Calculated properties

Ag2Ga2TeS3 (C2) by DFT-HSE06 → theoretical band gap 1.97 eV
1T-HfSe2 by DFT-HSE06 → theoretical band gap 1.20 eV; vs experiment: band gap = 1.1 eV
Ag2CdGeS4 (Pmn21) by DD-RSH-CAM with spin-orbit coupling → theoretical band gap 2.27 eV; vs experiment: Ag2CdGeS4 (Pna21): band gap = 2.32 eV (UV/vis/NIR diffuse reflectance)
BaCa2Y6O12 (P-6) by PBE0 → theoretical band gap 5.31 eV
AlB2-type NbB2 (P6/mmm) by DFT-r2SCAN → theoretical band gap 0.00 eV; vs experiment: band gap = 0 eV (AlB2 type, a metal, no gap)
NaV2O4 (Pmmn) by DFT-HSE06 → theoretical band gap 0.99 eV
Ga2AlN3 (Cmc21) by an optimally tuned hybrid with spin-orbit coupling → theoretical band gap 4.65 eV; vs experiment: Ga2AlN3 (alloy, P63mc): band gap = 4.09 eV (film, photoluminescence peak)
CuBe2GaSe4 (I-42m) by DD-r2SCANH with spin-orbit coupling → theoretical band gap 2.87 eV
Li2SnSiS4 (I-42m) by an optimally tuned hybrid with spin-orbit coupling → theoretical band gap 2.62 eV
KAg2AsO4 (I-42m) by DFT-HSE06 → theoretical band gap 1.75 eV
AgPO4 (C2/c) by DFT-HSE06 → theoretical band gap 2.45 eV
TiMoN2 (P-6m2) by DFT-r2SCAN → theoretical band gap 0.00 eV
erniggliite (Tl2SnAs2S6) by DFT-HSE06 → theoretical band gap 1.67 eV; vs experiment: band gap = 1.68 eV (powder, diffuse reflectance)
Zn4TeSe2S (I-42m) by DFT-HSE06 → theoretical band gap 2.47 eV
nevskite (BiSe) (P-3m1) by DFT (LDA) → theoretical band gap 0.00 eV
MgCdZn2Se4 (I-42m) by G0W0 with spin-orbit coupling → theoretical band gap 2.70 eV
K2Te (Fm-3m) by r2SCAN+rVV10 → theoretical band gap 2.54 eV
Ca3Al2O6 (I4/mmm) by DFT-HSE06 → theoretical band gap 4.21 eV
CuMgInTe3 (I-42d) by DFT-HSE06 → theoretical band gap 1.50 eV
GeNb2O6 (C2/c) by DFT-HSE06 → theoretical band gap 2.75 eV
NiSnBr6 (P-31c) by DFT-HSE06 → theoretical band gap 2.96 eV
Cu2HgGeTeSe3 (Cm) by DFT-HSE06 → theoretical band gap 0.48 eV
NaYSe2 (R-3m) by DD-r2SCANH with spin-orbit coupling → theoretical band gap 3.18 eV
ScB3O6 (C2) by DFT-HSE06 → theoretical band gap 6.24 eV
Sc2BeSi3 (Fmmm) by DFT-r2SCAN → theoretical band gap 0.00 eV
ZrO2 (Pca21) by DFT-HSE06 → theoretical band gap 5.50 eV; vs experiment: ZrO2 (phase not stated): band gap = 5.8 eV
La3SbN2 (Pmmn) by DFT-HSE06 → theoretical band gap 0.22 eV
Ga3AlN4 (Cm) by DFT-HSE06 → theoretical band gap 3.71 eV; vs experiment: Al0.25Ga0.75N (alloy, amorphous): optical gap = 4.1 eV (film, from transmission cutoff near 300 nm, UV-visible transmission)
MgZrO3 (R-3) by DFT-r2SCAN → theoretical band gap 5.08 eV
LiGaTeS (Pna21) by r2SCAN+rVV10 → theoretical band gap 2.56 eV
Li3AgS2 (Ibam) by DFT-HSE06 → theoretical band gap 3.19 eV
NdZnSbO (P4/nmm) by HSEsol (remark: 4f levels left out) → theoretical band gap 0.80 eV